{"formula": "MnCoPdNi", "sg": "Pmm2", "case": "(110) surface, 4.2 Å film", "xc": "BLYP", "net magnetization [μ_B/atom]": 1.65}
{"formula": "K1 Na1 Se1", "sg": "F-43m, #216", "case": "Se-site P, site fraction 1/8", "xc": "r²SCAN", "M_tot per cell [Bohr magnetons]": 1}
{"formula": "Nb2WCN2", "sg": "P3m1", "case": "P substituting for C, 1 in 4", "xc": "GGA-PBE", "D(E) averaged from about 0.4 eV below to about 0.4 eV above E_F [states/eV per atom]": 0.154}
{"formula": "Ba1 N8 Si6", "sg": "Imm2, #44", "xc": "LAK", "computed largest eigenvalue gap in the neighborhood of the Fermi level [eV]": 4.132, "computed E_LUMO − E_HOMO [eV]": 4.132}
{"formula": "Hf1 Ru4 Si4 Sr1", "sg": "C2/m, #12", "case": "(010) slab, film thickness 6.2 Å", "xc": "GGA-PBEsol", "work function [eV]": 4.26}
{"formula": "Al2 In1 N3", "sg": "Cm, #8", "case": "N-site S (site 2 of 6), site fraction 1/18", "xc": "AM05", "remark": "doubtful: it includes the strain energy of another functional's geometry", "substitution energy [eV]": 3.02}
{"formula": "perovskite BaZrS3", "sg": "Pnma", "case": "(001) surface, 10.4 Å film", "xc": "HSE06@PBE", "electron affinity (EA) [eV]": 4.30}
{"formula": "HfTiN2", "sg": "P4/mmm", "xc": "GGA-PBEsol", "remark": "doubtful: it includes the strain energy of another functional's geometry", "mixing energy relative to TiN and HfN in the Fm-3m structure [meV/atom]": 39.28}
{"formula": "Al4 P3 Sb1", "sg": "R3m, #160", "xc": "LDA", "computed E_LUMO − E_HOMO [eV]": 0.131}
{"formula": "In4N3P", "sg": "Pmm2", "case": "Hg substituting for In (next to 4 N), 6.25% Hg", "xc": "r²SCAN", "computed E_LUMO − E_HOMO [eV]": 0.000}
{"formula": "wurtzite GaN", "sg": "P63mc", "case": "neutral H interstitial, 36-atom cell", "xc": "GGA-PBE", "computed largest eigenvalue gap in the neighborhood of the Fermi level [eV]": 1.973, "computed E_LUMO − E_HOMO [eV]": 0.000, "experimental value": "undoped GaN (hexagonal, P63mc): band gap = 3.5 eV (0 K)"}
{"formula": "Ba2 H3 N1 O6", "sg": "P-62m, #189", "case": "neutral O vacancy (3-fold site), supercell size: 24 atoms", "xc": "GGA-PBEsol", "average outward displacement of the defect's nearest neighbors [Å]": -0.068, "maximum atomic displacement in the host lattice [Å]": 0.191}
{"formula": "Mo3 S8 W1", "sg": "Pmm2, #25", "xc": "LDA", "computed largest eigenvalue gap in the neighborhood of the Fermi level [eV]": 0.689, "computed E_LUMO − E_HOMO [eV]": 0.689}
{"formula": "GaAlS3", "sg": "R-3", "xc": "GGA-PBEsol", "unit-cell edge length a [Å]": 6.075, "length of lattice vector c [Å]": 16.44, "mass per unit volume [g/cc]": 3.658, "average nearest-neighbour interatomic distance [Å]": 2.373, "average distance between Al and its 6 nearest neighbours [Å]": 2.404}
{"formula": "Ge1 Si2 Sn1", "sg": "R3m, #160", "case": "Ge-site Sb, 25% Sb-doped, under -2.4% (0001) epitaxial strain", "xc": "GGA-PBEsol", "unit-cell edge length a [Å]": 3.966, "length of lattice vector c [Å]": 20.62, "average of the 4 shortest interatomic distances from the doping site [Å]": 2.792, "atomic volume change ΔΩ/Ω_0 [%]": 1.231}
{"formula": "In1 N2 Sc1", "sg": "P4/mmm, #123", "case": "N-site Se (next to 2 In and 4 Sc), site fraction 1/16", "xc": "LAK", "remark": "doubtful: it includes the strain energy of another functional's geometry", "substitution energy [eV]": 3.00}
{"formula": "Sc3CoC4", "sg": "Immm", "case": "(100) surface, 6.8 Å film", "xc": "LDA", "work function [eV]": 3.73}
{"formula": "Co1 Mn1", "sg": "P-6m2, #187", "xc": "GGA-PBEsol", "D(E) averaged from about 0.2 eV below to about 0.2 eV above E_F [states/eV per atom]": 1.299, "mean Fermi velocity ⟨v_F⟩ [10⁵ m/s]": 3.180}
{"formula": "Sb1 Sn5", "sg": "Cm, #8", "case": "(010) slab, film thickness 6.0 Å", "xc": "GGA-PBE", "work function [eV]": 4.05}
{"formula": "Ge1 Mg4 O8 Si1", "sg": "Ima2, #46", "case": "Mg-site Na (site 1 of 4), site fraction 1/8", "xc": "GGA-PBE", "maximum local spin moment [Bohr magnetons]": 0.200}
{"formula": "rock-salt LuBi", "sg": "Fm-3m", "case": "Hf substituting for Lu, 25% Hf", "xc": "GGA-PBEsol", "D(E) averaged from about 0.4 eV below to about 0.4 eV above E_F [states/eV per atom]": 0.318}
{"formula": "Al2 As1 Ga1 Sb2", "sg": "Cm, #8", "case": "neutral Sb vacancy, supercell size: 30 atoms", "xc": "GGA-PBEsol", "remark": "doubtful", "M_tot per cell [Bohr magnetons]": 0.393, "maximum local spin moment [Bohr magnetons]": 0.065}
{"formula": "Al1 B1 Ga1 In1 Sb4", "sg": "Cm, #8", "case": "(010) slab, film thickness 6.4 Å", "xc": "r²SCAN", "remark": "doubtful: the gap is so narrow that the bands may be crossed or inverted", "computed energy gap [eV]": 0.14}
{"formula": "Al1 Sb1", "case": "neutral Sb antisite on the Al site, Sb-rich case, periodic cell with 32 atoms", "xc": "GGA-PBEsol", "formation enthalpy [eV]": 1.45}
{"formula": "S4 Ti1 Zr1", "sg": "P-3m1, #164", "case": "neutral S vacancy (next to 3 Zr), supercell size: 24 atoms", "xc": "HSE", "remark": "doubtful: the moment doesn't fit the electron count, so bands are partly filled on this k-mesh", "computed E_LUMO − E_HOMO [eV]": 0.000, "M_tot per cell [Bohr magnetons]": 1.498, "maximum local spin moment [Bohr magnetons]": 0.177}
{"formula": "NbVC", "sg": "P3m1", "case": "(11-20) surface, 7.5 Å film", "xc": "GGA-PBEsol", "surface energy per unit area [J m-2]": 3.34}
{"formula": "Nb2 Se3", "sg": "P21/m, #11", "case": "(010) slab, film thickness 6.9 Å", "xc": "LDA", "computed energy gap [eV]": 0.00, "experimental value": "bulk Nb2 Se3 (P21/m): band gap = 0 eV (a metal, no gap)"}
{"formula": "Mg2SnSiN4", "sg": "I-4", "case": "(100) surface, 11.8 Å film", "xc": "GGA-PBEsol", "computed energy gap [eV]": 0.19}
{"formula": "Nb1 Ta3", "sg": "Cmmm, #65", "xc": "GGA-PBE", "lowest Γ-point phonon frequency excluding acoustic modes (imaginary reported as negative) [cm-1]": 61.80}
{"formula": "C2 Ge1 Si2 Sn1", "sg": "P3m1, #156", "case": "Si-site In (site 2 of 4), site fraction 1/12", "xc": "r²SCAN", "substitution energy [eV]": 1.60}
{"formula": "Al1 In1 P1 Sb1", "sg": "P3m1, #156", "case": "(11-20) slab, film thickness 4.3 Å", "xc": "r2SCAN+D3(BJ)", "ionization potential [eV]": 5.50}
{"formula": "Mo1 Re1 S7 Se1 W2", "sg": "Pm, #6", "xc": "LDA", "D(E) averaged from about 0.4 eV below to about 0.4 eV above E_F [states/eV per atom]": 0.226}